## TlTi₃N₂ [P6₃/mmc, #194]
r²SCAN results
average volume per atom: 13 Å³ per atom

## rock-salt samarium monobismuthide
r²SCAN+rVV10 results
average volume per atom: 33 Å³ per atom
lab value: volume = 32.19 Å³/atom (diffraction)

## BaTa2O6 [Pmc21]
HSE results
average volume per atom: 14 Å³ per atom

## Ag16Cd7SnSi8S32 [Cm]
HSEsol results
average volume per atom: 22 Å³ per atom

## Mo₅₄C [P4̄m2, #115], no spin
r²SCAN results
average volume per atom: 16 Å³ per atom

## Fe14GaAl [Cmmm]
r²SCAN results
average volume per atom: 12 Å³ per atom

## cubic gallium(III) antimonide
r²SCAN+rVV10 results
average volume per atom: 28 Å³ per atom

## Zn7ReO8(O2)4 [P1]
r²SCAN results
average volume per atom: 12 Å³ per atom

## Ba₁₂NiRu₃O₂₈ [P1, #1]
r²SCAN results
average volume per atom: 16 Å³ per atom

## 2H-silver aluminum oxide
r²SCAN+U+rVV10 results
average volume per atom: 11 Å³ per atom
lab value: volume = 11.09 Å³/atom (diffraction)

## LuWO₄ [Cmmm, #65]
r²SCAN+U results
average volume per atom: 13 Å³ per atom

## AlB2-type chromium diboride
r²SCAN results
average volume per atom: 8 Å³ per atom
lab value: volume = 7.82 Å³/atom (diffraction)

## CoMn₂O₄ (cobalt manganite) [I4₁/amd, #141]
r²SCAN+U+rVV10 results
average volume per atom: 11 Å³ per atom

## Ni2HfSi [P63/mmc]
r²SCAN results
average volume per atom: 13 Å³ per atom

## Zn2Te3O8 [C2/c]
r²SCAN results
average volume per atom: 15 Å³ per atom
lab value: volume = 14.82 Å³/atom (diffraction)

## Ti4PdCu [Cmmm]
r²SCAN results
average volume per atom: 16 Å³ per atom